Calculated properties

1. K3NbSe2Te2 in Fmm2, Bi substituting for Te, 1 in 8: DSH calculated widest gap near the Fermi level 1.477 eV, calculated gap between filled and empty levels 1.477 eV, net spin moment of the cell 1 μB, largest spin moment on one atom 0.407 μB
2. HfZrAu2Ge4 in P4mm, neutral Hf vacancy, 32-atom cell, from the pure elements: PBEsol formation energy 2.83 eV
3. InSb3S2Te4 in P1, sheet, 2 layers: r²SCAN+D3(BJ) (remark: doubtful) ionization potential 5.44 eV
4. Ba6ZnIn3Ge4 in C2: SOGGA (remark: doubtful: it includes the strain energy of another functional's geometry) formation energy -0.50 eV/atom
5. Ga6P3As2Sb in Pm, #6: r2SCAN lattice constant a 5.619 Å, lattice constant b 3.986 Å, lattice constant c 11.97 Å
6. RuBa2O2Se2(010) surface in C2/m, #12, slab thickness = 4.0 Å: r2SCAN ionization potential 3.62 eV
7. CaCl2 in P42/mnm, (101) surface, 6.9 Å film: HSE06 ionization potential 8.28 eV
8. alpha-BiI in C2/m, #12, tin-for-bismuth substitution (Sn_Bi) (site 2 of 4), doped with 6.25% tin: B3PW91 (remark: doubtful: the run may have ended in a false, metastable or unconverged electronic or spin state) calculated gap between filled and empty levels 0.000 eV, net spin moment of the cell 0.500 μB, largest spin moment on one atom 0.153 μB
9. Ag6Au7(10-11) surface in R-3m, #166, slab thickness = 13.9 Å: r2SCAN work function 4.62 eV
10. ordered Hg0.25Zn0.75Te in Cm, #8: Stillinger-Weber (force field) bulk modulus 51 GPa
11. Cd6S2Se3Te in P3m1, Mg substituting for Cd (site 3 of 6), 1 in 24: HSE06 calculated widest gap near the Fermi level 0.679 eV, calculated gap between filled and empty levels 0.679 eV, net spin moment of the cell 0.000 μB, largest spin moment on one atom 0.000 μB
12. RhLiRb2Br6(11-20) surface in P-3m1, #164, slab thickness = 10.9 Å: HISS calculated band gap 3.43 eV
13. PtCo3Sc2 in R-3m, #166, neutral scandium vacancy (V_Sc), 24 atoms per supercell: LDA density of states within about 0.4 eV of the Fermi level 1.176 states/eV per atom, spin polarisation near the Fermi level -29.55 %, net spin moment of the cell 8.405 μB, largest spin moment on one atom 0.882 μB
14. Pt2Te3 in R-3m, S substituting for Te (site 1 of 3), 4.17% S: HSE06 density of states within about 0.4 eV of the Fermi level 0.234 states/eV per atom
15. WC-type VN in P-6m2: LAK volume 8.7 Å³/atom [expt.: VN (Fm-3m): volume = 8.82 Å³/atom (293 K, diffraction)]
16. In2SeS in P63mc, sheet, 4 layers: PBEsol+D3(BJ) ionization potential 5.56 eV